Mn3O4 (space group No. 141), (001) surface | DFT (r2SCAN) | ionisation energy 4.76 eV
MgSrP2O7 (space group No. 14), (001) surface | DFT (r2SCAN) | γ_surf 0.92 J/m^2
xenotime-type ScPO4 | hybrid DFT (HSE06) | calculated energy gap 6.70 eV [experiment: optical gap 7.5 eV (powder, exciton peak in VUV luminescence excitation spectrum)]
CdMgSe2 (space group No. 33), neutral cadmium-site vacancy, Cd-rich | DFT (r2SCAN) | formation energy E_f 4.27 eV
IrSi7O16 (space group No. 5) | r2SCAN0 (remark: the magnetic order is undecided) | net spin moment 0.12 μB/atom
Pt2Sr (space group No. 227), (331) surface | DFT (r2SCAN) | work function φ 3.09 eV
SnGaSr2N (space group No. 11) | r2SCAN+rVV10 | ρ 4.95 g cm⁻³ | signed distance to the hull of all other phases (positive above) -14 meV atom⁻¹ | energy of cohesion 3.84 eV atom⁻¹
Mg2CaN2 (space group No. 164), neutral nitrogen-site vacancy, N-rich | DFT (r2SCAN) | formation energy E_f 4.77 eV
MgPt2Ga2 (space group P-3m1), (10-10) surface | DFT (r2SCAN) | γ_surf 1.15 J/m^2
Bi2CaTe4 (space group No. 166) | DFT (r2SCAN) | ρ 6.44 g cm⁻³ | signed distance to the hull of all other phases (positive above) 22 meV atom⁻¹ | energy of cohesion 2.96 eV atom⁻¹
GaSr11Ba24O36 (space group No. 6), (021) surface | DFT (r2SCAN) | γ_surf 0.59 J/m^2
Cd7Hg16Mg8BaS32 (space group No. 121) | HSEsol | net spin moment 0.00 μB/atom